First-principles data

Nb3Ti2Mo [Amm2]
functional: PET-OMat-S (machine-learned potential)
lowest zone-centre optic mode frequency (negative when imaginary): 120.2 cm^-1

CdSnSeO6 [P312, No. 149]
functional: LDA+U
remark: without LO-TO splitting
highest Γ-point phonon frequency: 667 cm^-1

ZrSi4C5 [I-4, No. 82], on the lattice of TiSi4C5
functional: r²SCAN
remark: without LO-TO splitting
highest Γ-point phonon frequency: 859 cm^-1

AlN [F-43m], +2.25% shear strain between [110] and [001]
functional: MEAM (force field)
elastic strain energy: 1.613 meV per atom
shear stress σ_s: 2.212 GPa

SnGe3C2 [P3m1, No. 156]
functional: rSCAN
electronic density of states near the Fermi level (within about 0.2 eV): 0.116 states/eV per atom

MgYPdAg [F-43m]
functional: GGA-PBEsol
volume: 19.5 Å^3/atom

Cs2KRbSe2 [P-4m2, No. 115]
functional: MACE-MPA-0 (machine-learned potential)
volume: 47.3 Å^3/atom

ScZrRuRh [F-43m, No. 216]
functional: RPA@r2SCAN
E_f: -0.83 eV/atom

Sn6STe5 [P-3m1, No. 164]
functional: r²SCAN
E_f: -0.28 eV/atom

KCdP [P-6m2, No. 187]
functional: PBEsol+D3(BJ)
E_f: -0.32 eV/atom

A15 Ti3Ir, +3.6% biaxial strain in the (001) plane
functional: MS-PBEl
volume: 16.0 Å^3/atom
experimental value: unstrained Ti3Ir (Pm-3n): volume 15.64 Å³/atom (diffraction)

HfTaWMo [Cmm2, No. 35]
functional: AM05
volume: 16.9 Å^3/atom

Y6WO12 [R-3, No. 148]
functional: r²SCAN
remark: without LO-TO splitting
highest Γ-point phonon frequency: 797 cm^-1

BaSrCa4P4 [C2/m]
functional: HSE06
E_f: -1.25 eV/atom

AgAuCuNbTe4 [P222, No. 16]
functional: GGA-PBEsol
conduction-band effective mass: 0.85 m_e

NaAlSe2 [I-42d, No. 122]
functional: r²SCAN
lowest zone-centre optic mode frequency (negative when imaginary): 62.40 cm^-1
orientationally averaged electronic relative permittivity ε_r,∞: 4.303
directionally averaged long-wavelength refractive index: 2.074
Δn (n_e − n_o): 0.003